When Fe1 Se1 (P4/nmm) is measured, the work function is 5.05 eV (on the (001) face, by laser photoemission, on a cleaved crystal).
Task: estimate the DFT (PBEsol) result for the (11-20) facet of Fe1 Se1 (P63/mmc) (3.7 Å slab).
Answer: work function 4.66 eV

Task: estimate the DFT (PBEsol) result for the (110) facet of vacancy-ordered double perovskite Cs2PtBr6 (Fm-3m) (11.3 Å slab).
Answer: surface formation energy 0.11 J/m2